Within DFT (PBE), a neutral native Ni interstitial (Ni_i) in RbNiCl3 in No. 194 (30 atoms per supercell) is found to have a maximum displacement of a host atom from its unrelaxed position of 1.210 Å. Within DFT (PBE), ZrNbC2 in No. 166 is found to have an average DOS within approximately ±0.2 eV of the Fermi level of 0.321 states/eV per atom and an average electron speed at the Fermi level of 6.247 10⁵ m/s. zinc-blende GaN (110) in No. 216 (film thickness 9.7 Å) was studied in DFT (r2SCAN), where its ionization energy equals 6.00 eV. As measured, GaN (P63mc) has an ionisation energy of 7.5 eV (p-type; sum of electron affinity and band gap). Zr2InC MAX phase (10-10) (film thickness 14.4 Å) was studied in SevenNet-l3i5 (machine-learned potential), where its surface energy equals 1.47 J m-2. Within revPBE+D3(BJ), C substituting for N (site 2 of 2) in beta-Sn3N4 in P63/m (1 in 16) is found to have a total spin magnetic moment of the cell of 1 Bohr magnetons and a highest spin moment of any atom of 0.854 Bohr magnetons. Within PBE+D3, PbSi2C3 (100) in No. 44 (film thickness 8.2 Å) is found to have a WF of 4.92 eV. An ultrathin sheet of β-MgCl2 in No. 164 (layer count 1) was studied in HSE06@PBE, where its electron affinity equals 1.78 eV. Within PET-MAD-S 1.6 (machine-learned potential), GaAlP2 (11-20) in No. 156 (film thickness 5.8 Å) is found to have a surface energy of 0.91 J m-2. A neutral In-on-Ta antisite in wolframite InTaO4 in P2/c (24-atom cell) was studied in DFT (PBE), where its computed largest spacing between adjacent energy levels near the Fermi level equals 3.543 eV and its computed highest occupied to lowest unoccupied eigenvalue gap equals 0.000 eV. Within PBE+D3(BJ), an ultrathin sheet of BiSb3Te6 in No. 8 (2-layer-thick film) is found to have a computed smallest direct gap of 0.458 eV. Experiment gives bulk BiSb3Te6 (alloy, R-3m) a band gap of 0.17 eV (FTIR absorption edge). Neutral O in an interstitial position (O_i) in Ti2AlN in No. 194 (32 atoms per supercell) was studied in DFT (LDA), where its average DOS within approximately ±0.4 eV of the Fermi level equals 0.417 states/eV per atom. Zr on the Ta site (ZrTa) in TaNbCr4 in No. 216 (1 out of 4) was studied in DFT (PBEsol), where its substitutional energy equals 0.24 eV. CsPbI2Br in P4/mmm was studied in DFT (PBEsol), where its volume equals 45.8 Å³/atom. In the lab, CsPbI2Br (P21/m) shows a volume of 48.16 Å³/atom (295 K, diffraction). Within PBE0@PBE, Sb2Se2Te in No. 166 is found to have a computed smallest direct gap of 0.851 eV. Within DFT (PBEsol), a sheet of Sn2Ge2Te3Se (remark: doubtful) is found to have an electron affinity of 3.29 eV. Ga on the Sn site (GaSn) (8-fold site) in Ba5Sn3 in No. 69 (1 out of 12) was studied in DFT (PBE) (remark: doubtful: it includes the strain energy of another functional's geometry), where its substitutional energy equals 1.23 eV.